Calculated properties

Crystal & Space group & System & expt. & Method & Result \\
\hline
TiC & Fm-3m, No. 225 & at the lattice parameters of TiN & - & PBE & near-Fermi-level density of states (DOS, window half-width ≈ 0.2 eV) 0.141 states/eV per atom \\
Pb2TiSnO6 & I4mm, No. 107 & - & - & rSCAN & effective mass of electrons 0.34 mₑ \\
ordered WS1.5Te0.5 & P3m1, No. 156 & - & - & r2SCAN & calculated bandgap energy 0.58 eV \\
Hf3GeO8 & C2/m, No. 12 & - & - & PBE0@PBE & calculated minimum direct band gap 4.952 eV \\
ordered PdPtGe0.5Si0.5 & P-6m2, No. 187 & - & - & PBEsol & calculated bandgap energy 0.00 eV \\
ZnAl2O4 spinel & - & +3% equibiaxial strain in (001) & unstrained ZnAl2O4 (gahnite, Fd-3m): refractive index 1.8 (at 589 nm) & PBE & minimum optical phonon frequency ω_min at the Γ point (imaginary modes negative) 173.0 1/cm; ε∞ (isotropic average) 3.509; orientationally averaged refractive index in the long-wavelength limit 1.873; optical birefringence (extraordinary minus ordinary) -0.027 \\
AuInSeTe & P3m1 & - & - & TPSS & ΔEf -0.12 eV/atom \\
ZrTiN2 & C2/m & R-3m order & - & PET-OMat-S (machine-learned potential) & total-energy difference E − E(ordered C2/m) 0.495 meV atom⁻¹ \\
VW7N8 & P3m1 & +0.75% uniaxial strain along [0001] & - & PBEsol & average volume per atom 9.9 Å3/atom \\
Ba4HfZrTi2O12 & I4/mmm & +1% biaxial strain in the (001) plane, other dimensions held & - & PET-OMat-S (machine-learned potential) & strain-induced change in total energy 3.243 meV atom⁻¹; mean in-plane stress σ∥ (positive = tensile) 3.587 GPa \\
ordered Hf0.25Zr0.25Ti0.5Si & Pmmm, No. 47 & at p = 6 GPa & - & r2SCAN & lattice constant a 3.723 Å; lattice parameter b 4.310 Å; lattice parameter c 7.666 Å; crystal density 6.451 g/cc; mean nearest-neighbour distance 2.666 Å; shortest Hf nearest-neighbour distance 2.661 Å \\
B2NSb & P-6m2, No. 187 & - & - & r2SCAN+rVV10 & ΔEf 1.60 eV/atom \\
GaAlO3 & R3c, No. 161 & -0.5% equibiaxial strain in (0001) & - & PET-MAD-S 1.6 (machine-learned potential) & average volume per atom 9.0 Å3/atom \\
SnSi6C7 & I-4m2, No. 119 & - & - & PET-OMat-S (machine-learned potential) & elastic stiffness constant C44 192.8 GPa; VRH Poisson's ratio 0.174; calculated Vickers hardness (empirical relation) 24.07 GPa; longitudinal sound velocity vl (polycrystalline) 10.14 km s⁻¹; polycrystalline transverse sound velocity 6.370 km s⁻¹; elastic Debye temperature θD 933.0 K \\
InVCSn & P3m1, No. 156 & at p = 1 GPa & - & PBE & relative change in volume ΔV/V0 -1.724 % \\
ordered Ba0.5Sr0.5TiO3 & Cm, No. 8 & - & Ba0.5Sr0.5TiO3 (alloy, Pm-3m): optical gap 3.96 eV (film) & GW (G0W0@PBE) & calculated bandgap energy 3.62 eV \\
RuCo11 & Pmm2 & -3% biaxial strain in the (001) plane & - & PBE & first-shell Co bond distance (max.) 2.586 Å; out-of-plane strain normal to (001) 2.457 % \\
MnFeCo2 & P4mm, No. 99 & ε = +1% along [100], all other strain components zero & - & r2SCAN & net spin moment 2.29 μB/atom \\
ordered In0.5Ga0.5Sb0.5As0.5 & P3m1, No. 156 & - & - & PBE & average volume per atom 29.8 Å3/atom \\
ordered PbS0.5Se0.5 & P3m1, No. 156 & - & PbS0.5Se0.5 (alloy, Fm-3m): band gap 0.33 eV (300 K) & PBEsol & calculated bandgap energy 0.00 eV \\
ZrI4 & P2/c, No. 13 & - & - & HSE06@PBE & calculated minimum direct band gap 2.961 eV \\
rock-salt PbSe & Fm-3m & - & band gap 0.27 eV (powder, diffuse reflectance) & PBEsol & calculated bandgap energy 0.17 eV \\
SnSi2CO8 & C2, No. 5 & - & - & PBE0 & calculated bandgap energy 5.75 eV \\
cubic PbTiO3 & Pm-3m & - & a = 3.964 Å (cubic perovskite, cubic phase); PbTiO3 (P4mm): density 7.78 g/cm³ (ceramic) & PBE & lattice constant a 3.964 Å; crystal density 8.082 g/cc; mean nearest-neighbour distance 2.146 Å \\
Ga2Al3BN6 & P3m1, No. 156 & - & - & PBE & lattice constant a 3.076 Å; lattice parameter c 15.02 Å; crystal density 4.252 g/cc; mean nearest-neighbour distance 1.829 Å \\
In4Ga3AlN8 & Pm & - & - & GFN1-xTB (tight binding) & polycrystalline shear modulus in the Voigt-Reuss-Hill approximation 37.39 GPa; polycrystalline Young's modulus (Hill) 98.14 GPa \\
Ni3Cu3Al2 & P-4m2, No. 115 & -1% equibiaxial strain in (110) & - & PBEsol & lattice constant a 3.651 Å; lattice parameter c 6.750 Å; crystal density 7.767 g/cc; mean nearest-neighbour distance 2.469 Å; shortest Ni nearest-neighbour distance 2.453 Å; first-shell Ni bond distance (max.) 2.605 Å \\
Hf2ZrS6 & R-3, No. 148 & +1% equibiaxial strain in (0001) & - & SevenNet-0+D3(BJ) (machine-learned potential) & average volume per atom 21.8 Å3/atom \\
PtNi4Si10 & R-3m, No. 166 & - & - & PBEsol & crystal density 5.747 g/cc; mean nearest-neighbour distance 2.333 Å; lattice constant a 3.873 Å; lattice parameter c 47.42 Å; mean distance d_avg of the 8 nearest atoms from the Pt site 2.464 Å \\
rock-salt TiN & Fm-3m & -0.75% biaxial strain in the (001) plane & - & PBEsol & minimum optical phonon frequency ω_min at the Γ point (imaginary modes negative) 526.4 1/cm \\
orthorhombic PtGe & - & +0.75% equibiaxial strain in (001) & unstrained PtGe (Pnma): volume 16.14 Å³/atom (diffraction) & LDA & average volume per atom 15.9 Å3/atom \\
ordered Mg0.5Cd0.5Se0.25Te0.75 & Amm2, No. 38 & - & - & PBE & first-shell Cd bond distance (max.) 2.858 Å \\